## beryllium zinc sulfide (BeZnS2) in P3m1, trigonal, +1.5% equibiaxial strain in (0001)
PBEsol results
cell volume per atom: 17.0 Å³ per atom

## sphalerite-type CdSe, +1.6% equibiaxial strain in (001)
PBEsol results
cell volume per atom: 28.5 Å³ per atom
experimental value: unstrained CdSe (P63mc): volume 28.05 Å³/atom (diffraction)

## SiGe in Pmma, orthorhombic, -1% equibiaxial strain in (001)
PET-OMat-S (machine-learned potential) results
cell volume per atom: 21.7 Å³ per atom

## Na2In2SeS3 in Cm
PET-OMAD-S (machine-learned potential) results
cell volume per atom: 21.5 Å³ per atom

## CdCl2 in R-3m
PBE+D3(BJ) results
cell volume per atom: 25.2 Å³ per atom
experimental value: volume 24.94 Å³/atom (diffraction)

## cubic double perovskite Ba2MgWO6, 5 GPa
PET-OMat-S (machine-learned potential) results
cell volume per atom: 13.4 Å³ per atom
experimental value: Ba2MgWO6 (Fm-3m) at ambient pressure: volume 13.32 Å³/atom (diffraction)

## rock-salt TaC in Fm-3m, cubic
PBE results
cell volume per atom: 11.2 Å³ per atom
experimental value: volume 11.04 Å³/atom (diffraction)

## WTiC in Cmmm
PET-MAD-S 1.6 (machine-learned potential) results
cell volume per atom: 12.7 Å³ per atom

## rock-salt NaBr in Fm-3m, cubic
PBE+D4 results
cell volume per atom: 26.9 Å³ per atom
experimental value: volume 26.65 Å³/atom (305 K, diffraction)

## fcc Li
PET-OMAD-S (machine-learned potential) results
cell volume per atom: 20.2 Å³ per atom
experimental value: volume 21.35 Å³/atom (diffraction)

## wurtzite ZnS in P63mc, -3% biaxial strain in the (0001) plane
PBEsol+D3 results
cell volume per atom: 17.9 Å³ per atom
experimental value: unstrained ZnS (P63mc): volume 19.81 Å³/atom (diffraction)

## tin silicide (SnSi3) in Fmm2, orthorhombic, -0.5% equibiaxial strain in (001)
optB88-vdW results
cell volume per atom: 25.0 Å³ per atom

## rutile-type RuO2
r2SCAN results
cell volume per atom: 10.4 Å³ per atom
experimental value: volume 10.45 Å³/atom (diffraction)

## scandium indium nitride (ScInN2) in P4/mmm, tetragonal, -3% equibiaxial strain in (001)
PET-OMat-S (machine-learned potential) results
cell volume per atom: 11.9 Å³ per atom

## hafnium tantalum titanium nitride (HfTaTi2N4) in I-4m2, tetragonal
PBE results
cell volume per atom: 10.5 Å³ per atom

## rock-salt SrTe in Fm-3m, -1.2% biaxial strain in the (110) plane
LDA results
cell volume per atom: 34.5 Å³ per atom